As measured, MoSSe (Janus 2H-type monolayer, P3m1) has a highest zone-centre phonon of 441 cm⁻¹ (monolayer, 298 K, Raman). At the DFT-LDA level, MoSSe (space group P6̄m2) ((0001) in-plane biaxial strain of +0.75%) (remark: without LO-TO splitting) shows a maximum zone-center phonon frequency (no LO-TO splitting) of 460 cm⁻¹. According to PET-OMat-S (machine-learned potential), MnNi₂Zr (space group Amm2) (remark: without LO-TO splitting) has a maximum zone-center phonon frequency (no LO-TO splitting) of 255 cm⁻¹. At the GFN1-xTB (tight binding) level, BIn₅N₆ (space group Pmm2) (remark: without LO-TO splitting) shows a maximum zone-center phonon frequency (no LO-TO splitting) of 866 cm⁻¹. At the PET-OMat-S (machine-learned potential) level, CRu₃Zr (space group Pm3̄m) (under an applied pressure of 4 GPa) (remark: without LO-TO splitting) shows a maximum zone-center phonon frequency (no LO-TO splitting) of 532 cm⁻¹. In the lab, Ge0.25Si0.75 (diamond-type random alloy, Fd-3m) shows a highest zone-centre phonon of 502 cm⁻¹ (film, 300 K, Raman scattering). At the DFT (r2SCAN) level, ordered Ge₀.₂₅Si₀.₇₅ (space group Pmc2₁) (remark: without LO-TO splitting) shows a maximum zone-center phonon frequency (no LO-TO splitting) of 496 cm⁻¹. At the DFT (PBE) level, B1 hafnium carbide (-3% [001] uniaxial strain, lateral dimensions fixed) (remark: without LO-TO splitting) shows a maximum zone-center phonon frequency (no LO-TO splitting) of 530 cm⁻¹. At the DFT-LDA level, Al₅InSb₆ (space group P31m) (remark: without LO-TO splitting) shows a maximum zone-center phonon frequency (no LO-TO splitting) of 319 cm⁻¹. According to SevenNet-0 (machine-learned potential), fluorite-type cobalt disilicide (space group Fm3̄m) (remark: without LO-TO splitting) has a maximum zone-center phonon frequency (no LO-TO splitting) of 319 cm⁻¹. According to LAK, ordered AlAs₀.₅Sb₀.₅ (space group R3m) ((101̄0) in-plane biaxial strain of +2.4%) (remark: without LO-TO splitting) has a maximum zone-center phonon frequency (no LO-TO splitting) of 339 cm⁻¹. As measured, InN (F-43m) has a highest zone-centre phonon of 457 cm⁻¹ (film, Raman scattering). At the GFN1-xTB (tight binding) level, InN (space group F-43m) (-2.4% biaxial strain in the (001) plane) (remark: without LO-TO splitting) shows a maximum zone-center phonon frequency (no LO-TO splitting) of 436 cm⁻¹. Experiment gives WSi2 (I4/mmm) a highest zone-centre phonon of 450 cm⁻¹ (film, Raman scattering). At the DFT (PBE) level, tetragonal tungsten disilicide (space group I4/mmm) (remark: without LO-TO splitting) shows a maximum zone-center phonon frequency (no LO-TO splitting) of 436 cm⁻¹. Measurements on RbI (Fm-3m) find a highest zone-centre phonon of 76 cm⁻¹ (film, far-infrared transmission). At the DFT (PBEsol) level, CsCl-type RbI (space group Pm-3m) (on the lattice of KI) (remark: without LO-TO splitting) shows a maximum zone-center phonon frequency (no LO-TO splitting) of 80 cm⁻¹. According to DFT-LDA, CdSnN2 (space group R3m) (remark: without LO-TO splitting) has a maximum zone-center phonon frequency (no LO-TO splitting) of 657 cm⁻¹. At the DFT (PBE) level, C₃Hf₂Ti (space group P3̄m1) (remark: without LO-TO splitting) shows a maximum zone-center phonon frequency (no LO-TO splitting) of 671 cm⁻¹. According to MACE-MPA-0 (machine-learned potential), ordered Sb₂Se₀.₅S₀.₅ (space group Pc) (remark: without LO-TO splitting) has a maximum zone-center phonon frequency (no LO-TO splitting) of 295 cm⁻¹. At the MACE-MPA-0 (machine-learned potential) level, MoSi₃TiW (space group Amm2) (remark: without LO-TO splitting) shows a maximum zone-center phonon frequency (no LO-TO splitting) of 378 cm⁻¹. At the optB88-vdW level, GeSSe (space group P3m1) (remark: without LO-TO splitting) shows a maximum zone-center phonon frequency (no LO-TO splitting) of 329 cm⁻¹. According to PET-OMat-S (machine-learned potential), CSi₄ (space group R3m) (remark: without LO-TO splitting) has a maximum zone-center phonon frequency (no LO-TO splitting) of 733 cm⁻¹. According to MACE-MPA-0 (machine-learned potential), CuGa₂InO₄ (space group P6̄m2) (remark: without LO-TO splitting) has a maximum zone-center phonon frequency (no LO-TO splitting) of 670 cm⁻¹. At the PET-MAD-S 1.6 (machine-learned potential) level, zinc-blende FeN (space group F-43m) (+2.4% biaxial strain in the (001) plane, other dimensions held) (remark: without LO-TO splitting) shows a maximum zone-center phonon frequency (no LO-TO splitting) of 620 cm⁻¹. According to SevenNet-l3i5+D3(BJ) (machine-learned potential), Ba₂O₆SnZr (space group P4/mmm) (remark: without LO-TO splitting) has a maximum zone-center phonon frequency (no LO-TO splitting) of 697 cm⁻¹. According to DFT (PBEsol), GaIn₃PSb₃ (space group Pmm2) (remark: without LO-TO splitting) has a maximum zone-center phonon frequency (no LO-TO splitting) of 278 cm⁻¹. According to SevenNet-l3i5 (machine-learned potential), ZnSc2Se2Te2 (space group C2) (remark: without LO-TO splitting) has a maximum zone-center phonon frequency (no LO-TO splitting) of 247 cm⁻¹. At the DFT (PBE) level, ordered In₀.₅Ga₀.₅Sb (space group P3m1) (remark: without LO-TO splitting) shows a maximum zone-center phonon frequency (no LO-TO splitting) of 197 cm⁻¹. Measurements on GaN (F-43m) find a highest zone-centre phonon of 552 cm⁻¹. According to GFN1-xTB (tight binding), zinc-blende gallium nitride (space group F4̄3m) (remark: without LO-TO splitting) has a maximum zone-center phonon frequency (no LO-TO splitting) of 410 cm⁻¹. According to MACE-MPA-0 (machine-learned potential), NaSn₃ (space group Pm3̄m) (uniaxial strain ε = +2.4% along [001]) (remark: without LO-TO splitting) has a maximum zone-center phonon frequency (no LO-TO splitting) of 152 cm⁻¹. According to rigid-ion Morse (force field), GeSi2O6 (space group C2) (+3% uniaxial strain along [100]) (remark: without LO-TO splitting) has a maximum zone-center phonon frequency (no LO-TO splitting) of 1043 cm⁻¹. Measurements on unstrained Se (trigonal, P3121) find a highest zone-centre phonon of 233 cm⁻¹ (vibrational spectroscopy). At the r2SCAN+rVV10 level, trigonal selenium (space group P3₂21) (uniaxial strain ε = -0.75% along [112̄0]) (remark: doubtful: it relaxed to a cell whose proportions differ from the given one's by over 8%; without LO-TO splitting) shows a maximum zone-center phonon frequency (no LO-TO splitting) of 230 cm⁻¹. At the rigid-ion Morse (force field) level, GeMg₂O₆Si (space group R3) (remark: without LO-TO splitting) shows a maximum zone-center phonon frequency (no LO-TO splitting) of 892 cm⁻¹. According to DFT (PBEsol), ordered In₀.₅Ga₀.₅N (space group P3m1) (uniaxial strain ε = +1.5% along [11̄00]) (remark: without LO-TO splitting) has a maximum zone-center phonon frequency (no LO-TO splitting) of 641 cm⁻¹. At the PET-OMat-S (machine-learned potential) level, FeIr₃Sn₄ (space group R3) (remark: not the ground state; without LO-TO splitting) shows a maximum zone-center phonon frequency (no LO-TO splitting) of 195 cm⁻¹. According to PET-OMat-S (machine-learned potential), AlB2-type tungsten diboride (space group P6/mmm) (remark: without LO-TO splitting) has a maximum zone-center phonon frequency (no LO-TO splitting) of 813 cm⁻¹.